First-principles data

KTbPdO$_3$ in C2/m, monoclinic by HSE06 -> mean atomic volume 14.9 Å³ per atom
Nb$_2$Se$_3$ in P2$_1$/m, monoclinic by r²SCAN -> mean atomic volume 20.6 Å³ per atom [experimental value: volume = 20.02 Å³/atom (diffraction)]
LaSbTe in P4/nmm, tetragonal by r2SCAN+rVV10 -> mean atomic volume 31.1 Å³ per atom
Ba$_2$ZnAs$_2$ in Ibam, orthorhombic by HSE06 -> mean atomic volume 30.8 Å³ per atom [experimental value: volume = 30.14 Å³/atom (200 K, diffraction)]